Calculated properties

Na2H6SeSO10 [P1], K substitutional on Na (site 1 of 2), sublattice concentration 1/4 by DFT-HSE06 => calculated widest gap near the Fermi level 6.118 eV, calculated gap between filled and empty levels 6.118 eV
ScSbO4 [I-4], Lu substitutional on Sc, sublattice concentration 1/8 by revPBE => calculated widest gap near the Fermi level 3.738 eV, calculated gap between filled and empty levels 3.738 eV
dolomite-type SrB2SnO6, In substitutional on Sn, sublattice concentration 1/4 by DFT-r2SCAN => calculated widest gap near the Fermi level 4.384 eV, calculated gap between filled and empty levels 0.000 eV
SnGeS2 [Pmn21] by PBE0@PBE => calculated widest gap near the Fermi level 1.810 eV, calculated gap between filled and empty levels 1.810 eV
gamma-Na2Ti3Cl8 by B3LYP => calculated widest gap near the Fermi level 1.977 eV, calculated gap between filled and empty levels 1.977 eV
loellingite FeAs2 by HSE03 => calculated widest gap near the Fermi level 1.097 eV, calculated gap between filled and empty levels 1.097 eV; vs experiment: band gap 0.22 eV (298 K)
alpha-Ga2O3, In substitutional on Ga, sublattice concentration 1/16 by HSE06@PBE => calculated widest gap near the Fermi level 3.802 eV, calculated gap between filled and empty levels 3.802 eV; vs experiment: undoped Ga2O3 (α, corundum, R-3c): band gap 5.1 eV
Sn2GeSiO8 [Cmm2] by PBE0 => calculated widest gap near the Fermi level 3.698 eV, calculated gap between filled and empty levels 3.698 eV
Al2NP [Cm], neutral Al on the P site, (10-10) biaxial strain ε = -2.25% (indexed on the ordered crystal's axes), 32 atoms per cell by mBJ => calculated widest gap near the Fermi level 0.570 eV, calculated gap between filled and empty levels 0.400 eV
Mg2CdZn3S6 [P3m1] by HSE06@PBE => calculated widest gap near the Fermi level 2.991 eV, calculated gap between filled and empty levels 2.991 eV
Ga4Se3S [P3m1] by PBE0@PBE => calculated widest gap near the Fermi level 2.337 eV, calculated gap between filled and empty levels 2.337 eV
ordered Si2.5Ge0.5N4 [Pm], C substitutional on N (site 1 of 8), sublattice concentration 1/16 by PBE0@PBE (remark: doubtful) => calculated widest gap near the Fermi level 2.405 eV
zircon-type BNbO4 by DFT-PBE => calculated widest gap near the Fermi level 2.636 eV, calculated gap between filled and empty levels 2.636 eV
GeBiSbTe4, neutral Te vacancy (next to 3 Bi) in a sheet, periodic cell with 28 atoms by DFT-PBE => calculated widest gap near the Fermi level 0.440 eV, calculated gap between filled and empty levels 0.440 eV
Sr2TiMnO6 [Fm-3m], neutral Ti on the Sr site, periodic cell with 40 atoms by DFT-PBEsol (remark: not the ground state; doubtful: the moment doesn't fit the electron count, so bands are partly filled on this k-mesh) => calculated widest gap near the Fermi level 0.823 eV, calculated gap between filled and empty levels 0.000 eV
GeSi6 [Cm] by DFT-PBEsol (remark: doubtful: the k-points may have missed a band edge, or a crossing of bands) => calculated widest gap near the Fermi level 0.664 eV, calculated gap between filled and empty levels 0.664 eV
2H-WTe2, Br substitutional on Te, sublattice concentration 1/16 by RPBE => calculated widest gap near the Fermi level 0.203 eV, calculated gap between filled and empty levels 0.000 eV; vs experiment: WTe2 (6-layer polytype, Pmn21): band gap 0.03 eV (film, doped, 2 layers, 10 K, ARPES)
SnGeSiN4 [Pm], C substitutional on N (site 8 of 8), doped with 6.25% carbon by HSE06@PBE => calculated widest gap near the Fermi level 2.220 eV, calculated gap between filled and empty levels 2.220 eV, net spin moment of the cell 1 μB, largest spin moment on one atom 0.239 μB
TaNbO5 [Pmc21], neutral O vacancy (next to 1 Nb and 1 Ta), periodic cell with 28 atoms by r2SCAN0 => calculated widest gap near the Fermi level 2.485 eV, calculated gap between filled and empty levels 1.705 eV
demicheleite-(Cl) (BiSCl) [Pnma], neutral S-on-Cl antisite, 24-atom cell by PBE+D3(BJ) => calculated widest gap near the Fermi level 1.297 eV, calculated gap between filled and empty levels 0.219 eV; vs experiment: undoped BiSCl (Pnma): band gap 1.9 eV (powder)
Be2SiGeAs4 [I-4] by DFT-HSE06 => calculated widest gap near the Fermi level 1.250 eV, calculated gap between filled and empty levels 1.250 eV
YTaO4 [I-4m2], neutral O vacancy (next to 1 Ta and 2 Y), periodic cell with 30 atoms by B3LYP (remark: doubtful: the k-mesh, or the interpolation on it, may be too coarse) => calculated widest gap near the Fermi level 3.051 eV; vs experiment: YTaO4 (phase not stated): optical gap 5.1 eV (undoped, absorption and luminescence spectra)
SiO2 [P6322] by HSEsol => calculated widest gap near the Fermi level 7.218 eV, calculated gap between filled and empty levels 7.218 eV; vs experiment: SiO2 (amorphous, fused silica): band gap 9.0 eV (298 K)
Ca6SnGeO2 [Fm-3m] by HSE03 => calculated widest gap near the Fermi level 0.289 eV, calculated gap between filled and empty levels 0.289 eV